According to PBEsol, LaSi2NbO8 [I-4m2] has a calculated minimum direct band gap of 2.461 eV.
At the r2SCAN level, CdPbBaO2Cl2 [Cm] shows an E_f of -1.9 eV per atom.
Experiment gives GaTaO4 (P2/c) a band gap of 4.61 eV (powder, diffuse reflectance). At the HSE06 level, GaTaO4 [Cmmm] shows a calculated band gap Eg of 3.7 eV.
At the r2SCAN level, Mo2ZrN [Cmmm] (on the lattice of Hf2ZrN) (remark: without LO-TO splitting) shows a highest-frequency Γ mode without LO–TO splitting of 410 cm^-1.
At the HSE06 level, GaMn [Cmcm] shows a min. optical phonon freq. at Γ (imag. as negative) of 71.89 cm^-1.
According to PET-OMAD-S (machine-learned potential), Ga4InP3As2 [Imm2] has a modulus of rigidity (Hill average) of 36.51 GPa, a modulus of elasticity (Hill average) of 93.06 GPa, a Hill-averaged Poisson ratio of 0.274, an empirically estimated Vickers hardness of 5.514 GPa, a polycrystalline P-wave velocity of 4.959 km s⁻¹ and a transverse sound velocity vt of the polycrystalline aggregate of 2.765 km s⁻¹.
At the HISS level, Y3Co2Ni [P4/mmm] shows a calculated band gap Eg of 0.0 eV.
According to HSE06+BSE, double perovskite BiLuBa2O6 has a real part of the complex refractive index at 589 nm with excitonic effects of 2.228.